Computed values

Crystal & Symmetry & System & Theory & Volume per atom [Å³ per atom] & expt. \\
\hline
rock-salt AgBr & - & at 1.5 GPa & LAK & 25.4 & AgBr (Fm-3m) at ambient pressure: volume = 24.07 Å³/atom (diffraction) \\
O1 Rb1 Sc1 Se1 & Pmm2 & - & PBEsol & 26.1 & - \\
hexagonal diamond Sn & P63/mmc & - & MACE-MPA-0 (machine-learned potential) & 35.6 & Sn (I41/amd): volume = 27.06 Å³/atom (298 K, diffraction) \\
gold nickel oxide AuNiO2 & P6_3/mmc & -1.5% uniaxial strain along [1-100] & PBEsol & 11.1 & - \\
Ge1 O8 Si3 & P312 & - & PBEsol & 16.3 & - \\
iron oxide Fe2O3 & R-3c & -2% uniaxial strain along [0001] & PBE & 8.8 & unstrained Fe2O3 (R-3c): volume = 10.04 Å³/atom (diffraction) \\
K1 La1 Nb1 O6 Zr1 & F-43m & at 5 GPa & PBEsol & 13.1 & - \\
potassium tungsten oxide KW3O9 & P6mm & +2.4% uniaxial strain along [0001] & PBE & 14.6 & - \\
Zn3HgSTe3 & Pmm2 & - & PBEsol & 27.1 & - \\
As1 Ga2 In1 Sb2 & P3m1 & +0.5% biaxial strain in the (11-20) plane & PBEsol & 28.8 & - \\
marcasite-type RuSb2 & Pnnm & +0.75% biaxial strain in the (100) plane & PET-OMat-S (machine-learned potential) & 22.0 & unstrained RuSb2 (Pnnm): volume = 21.05 Å³/atom (diffraction) \\
In2GaAlN4 & Ama2 & - & GFN1-xTB (tight binding) & 14.7 & - \\
Hf3 S5 Se3 Zr1 & Cm & +1% biaxial strain in the (100) plane & PET-OMat-S+D3(BJ) (machine-learned potential) & 23.1 & - \\
cadmium chloride CdCl2 & R-3m & - & MACE-MPA-0+D3(BJ) (machine-learned potential) & 24.7 & volume = 24.94 Å³/atom (diffraction) \\
C15 NaPt2 & Fd-3m & - & optB88-vdW & 18.1 & volume = 17.45 Å³/atom (diffraction) \\
Sn4SSe2Te & Pmm2 & -2% biaxial strain in the (001) plane & PBEsol & 26.2 & - \\